Compound; Symmetry; Functional; Remark; Result; measured
Mn2GeSe5; C222_1, no. 20; HSE06+D3; -; "site magnetic moment (max.) 4.40 μ_B; volume magnetization μ0M 0.00 T; energy of the lowest non-ferromagnetic order relative to the ferromagnetic state -53 meV per magnetic atom"; -
ErCrCoSi2; P4/nmm, no. 129; PBEsol; 4f moments left out; "site magnetic moment (max.) 1.46 μ_B; volume magnetization μ0M 0.00 T; abs((N_↑ − N_↓)/(N_↑ + N_↓)) at EF 0.00 %; energy of the lowest non-ferromagnetic order relative to the ferromagnetic state -58 meV per magnetic atom"; -
CaZr5C3; P-3, no. 147; r2SCAN; the magnetic order is undecided; "site magnetic moment (max.) 0.09 μ_B; volume magnetization μ0M 0.01 T; abs((N_↑ − N_↓)/(N_↑ + N_↓)) at EF 16 %"; -
NbCo3P2; Pm, no. 6; r2SCAN+rVV10; -; "site magnetic moment (max.) 1.42 μ_B; volume magnetization μ0M 0.29 T; abs((N_↑ − N_↓)/(N_↑ + N_↓)) at EF 70 %; energy of the lowest non-ferromagnetic order relative to the ferromagnetic state 5 meV per magnetic atom"; -
V3Sb2; C2/m, no. 12; r2SCAN+rVV10; -; "site magnetic moment (max.) 1.37 μ_B; volume magnetization μ0M 0.21 T; abs((N_↑ − N_↓)/(N_↑ + N_↓)) at EF 11 %; energy of the lowest non-ferromagnetic order relative to the ferromagnetic state -32.6 meV per magnetic atom"; -
2H-NbS2; -; r2SCAN+rVV10; -; "site magnetic moment (max.) 0.42 μ_B; volume magnetization μ0M 0.00 T; energy of the lowest non-ferromagnetic order relative to the ferromagnetic state -6 meV per magnetic atom"; -
YCrMoN4; Cmcm, no. 63; r2SCAN; -; "site magnetic moment (max.) 1.99 μ_B; volume magnetization μ0M 0.00 T; abs((N_↑ − N_↓)/(N_↑ + N_↓)) at EF 0.00 %; energy of the lowest non-ferromagnetic order relative to the ferromagnetic state -10 meV per magnetic atom"; -
MgMn2NiAs2; P-4m2, no. 115; r2SCAN; -; "site magnetic moment (max.) 3.90 μ_B; volume magnetization μ0M 0.00 T; abs((N_↑ − N_↓)/(N_↑ + N_↓)) at EF 38 %; energy of the lowest non-ferromagnetic order relative to the ferromagnetic state -296 meV per magnetic atom"; -
InMoO3; P-1, no. 2; r2SCAN; -; "site magnetic moment (max.) 0.22 μ_B; volume magnetization μ0M 0.00 T; energy of the lowest non-ferromagnetic order relative to the ferromagnetic state -3 meV per magnetic atom"; -
CuAs2O4; P4_2/mbc, no. 135; r2SCAN+U+rVV10; -; "site magnetic moment (max.) 0.72 μ_B; volume magnetization μ0M 0.12 T; energy of the lowest non-ferromagnetic order relative to the ferromagnetic state 1 meV per magnetic atom"; saturation moment per atom = 0.15 μB (tetragonal trippkeite (schafarzikite type), 1.85 K, SQUID magnetization)
Cu3BO6; Pnma, no. 62; r2SCAN; the magnetic order is undecided; "site magnetic moment (max.) 0.91 μ_B; volume magnetization μ0M 0.26 T; energy of the lowest non-ferromagnetic order relative to the ferromagnetic state -30 meV per magnetic atom"; -
Sr3ThFe4Sn12; Pm-3n, no. 223; r2SCAN; -; "site magnetic moment (max.) 2.48 μ_B; volume magnetization μ0M 0.00 T; abs((N_↑ − N_↓)/(N_↑ + N_↓)) at EF 0.00 %; energy of the lowest non-ferromagnetic order relative to the ferromagnetic state -30 meV per magnetic atom"; -